## Cl2 Ga1 (No. 52)
GGA-PBEsol results
lowest optical phonon frequency at Γ (imaginary shown as negative): 16.63 1/cm

## MnP-type WP (Pnma), +2.25% biaxial strain in the (001) plane
GGA-PBEsol results
calculated bandgap: 0.0 eV
observed: unstrained WP (Pnma): band gap 0 eV (a metal, no gap)

## TiGeS3Se (P3m1), on the lattice of SnGeS3Se
PBE+D3(BJ) results
calculated bandgap: 0.0 eV

## ordered AlTe₀.₅Se₀.₅ (No. 160)
PBE+D3(BJ) results
remark: without LO-TO splitting
highest phonon wavenumber at q = 0 (without LO–TO splitting): 448 1/cm

## CoPd (P3m1), +0.75% uniaxial strain along [1-100]
GGA-PBEsol results
volume: 13 Å^3/atom

## Ba1 Cd1 F1 P1 (No. 129)
GGA-PBEsol results
volume: 22 Å^3/atom

## Co1 Ge2 Pd1 Pt2 Si2 (No. 107)
revPBE results
calculated bandgap: 0.0 eV

## Cs1 F3 Pb1 (No. 221), on the lattice of CsCaF3
RPBE+D3 results
conduction-band effective mass: 0.32 mₑ

## Al2 Cu1 Rh2 (No. 156)
GGA-PBEsol results
volume: 15 Å^3/atom

## Cd1 Ge1 O4 Sn2, two-dimensional (2D) nanosheet, on the lattice of Sn2GeZnO4
HSE06@PBE results
remark: doubtful
conduction band minimum below the vacuum level: 3.0 eV

## Ge5 Si1 (No. 119), at 1.5 GPa
Tersoff (force field) results
lowest optical phonon frequency at Γ (imaginary shown as negative): 129.2 1/cm

## Co1 Ni9 Pt2 (No. 123)
LDA results
density of electronic states g(E) within roughly 0.4 eV on either side of the Fermi level: 1.535 states/eV per atom
spin polarisation of the electronic states near the Fermi level: -57.67 %
largest on-site spin moment: 1.775 μ_B

## Al2 As5 Ga2 In1 (No. 8), +2% uniaxial strain along [010], other dimensions held
GGA-PBE results
calculated bandgap: 0.4 eV

## Ag1 Al3 Li2 O6 (No. 12), -2.4% biaxial strain in the (001) plane, other dimensions held
GGA-PBE results
remark: doubtful
directionally averaged hole effective mass (harmonic mean): 4.553 mₑ

## B3 Ta4 (No. 160)
PET-OMAD-S (machine-learned potential) results
formation energy from the elements: -0.5 eV/atom

## C1 N3 Ti4 (No. 65)
GGA-PBE results
maximum distance from C to its first-shell neighbors: 2.124 Å

## C3 Ge1 Pb4 (No. 215), +1.5% uniaxial strain along [110]
PET-MAD-S 1.6 (machine-learned potential) results
volume: 22 Å^3/atom

## wurtzite CuCl (P63mc)
HSEsol results
calculated bandgap: 2.3 eV
observed: CuCl (F-43m): band gap 3.4 eV

## Al3 Cu1 Ni1 (No. 156)
GGA-PBEsol results
a: 4.068 Å
unit-cell edge length c: 4.891 Å
D_calc: 4.814 g/cm^3
mean nearest-neighbor separation: 2.429 Å
shortest center-to-vertex distance in the Cu coordination polyhedron: 2.444 Å
maximum distance from Cu to its first-shell neighbors: 2.749 Å

## barium monoferrite (BaFe₂S₄), +2.4% biaxial strain in the (001) plane
GGA-PBE results
conduction-band effective mass: 4.93 mₑ

## In2AuCl3 (P-3m1)
GGA-PBEsol results
volume: 26 Å^3/atom

## ordered Mg₀.₅Zn₀.₅O (No. 123), -3% uniaxial strain along [110]
GGA-PBE results
energy relative to the unstrained structure: 6.237 meV atom⁻¹
σ_uniaxial (tensile > 0): -7.017 GPa

## N5 Sc4 Y1 (No. 12)
GGA-PBE results
volume: 12 Å^3/atom

## O5 Sn1 W1 (No. 25)
r²SCAN results
remark: doubtful: it includes the strain energy of another functional's geometry
formation energy from the elements: -1.9 eV/atom